## triclinic SrRbSi2NH6F22 (P1)
r2SCAN meta-GGA results
volume: 14 Å³/atom

## WRuIr2 (P4/mmm)
r2SCAN meta-GGA results
volume: 14 Å³/atom

## monoclinic lanthanum platinum oxide La2PtO5 (C2/c)
r2SCAN meta-GGA results
volume: 14 Å³/atom

## orthorhombic barium bismuth cobalt oxide Ba2BiCoO5 (Pbcm)
r²SCAN+U results
volume: 16 Å³/atom

## monoclinic manganese scandium selenide Mn2Sc2Se5 (P2/c)
r²SCAN+rVV10 results
volume: 22 Å³/atom

## Cu2O(SO4) (I41/amd)
r²SCAN+U results
volume: 11 Å³/atom
lab value: Cu2O(SO4) (C2/m): volume = 11.94 Å³/atom (diffraction)

## tetragonal intermetallic AgSn2 (I4/mcm), non-spin-polarized
r²SCAN+rVV10 results
volume: 23 Å³/atom

## orthorhombic zinc tungsten oxide ZnWO3 (Fddd)
HSE06 hybrid DFT results
volume: 12 Å³/atom